- AlSiCN (No. 156), -1.6% uniaxial strain along [11-20]: HSE06 theoretical Eg 4.33 eV
- Fe2Sb2O7 (No. 12): r2SCAN (remark: not the ground state) magnetic moment 0.74 Bohr magnetons per atom
- HfPtGe (P63mc): rev-vdW-DF2 mean atomic volume 17.9 Å³/atom
- RbScO2 (P63/mmc), +1% uniaxial strain along [1-100]: r2SCAN mean atomic volume 14.7 Å³/atom; vs measured: unstrained RbScO2 (P63/mmc): volume = 14.63 Å³/atom (diffraction)